First-principles data

FeB-type hafnium monosilicide by r2SCAN+D4 -> average volume per atom 16.8 Å^3/atom [expt.: volume 16.97 Å³/atom (diffraction)]
monoclinic nickel tungsten oxide by HSE06+D3 (remark: D3 may have made this false) -> average volume per atom 10.5 Å^3/atom [expt.: volume 10.65 Å³/atom (diffraction)]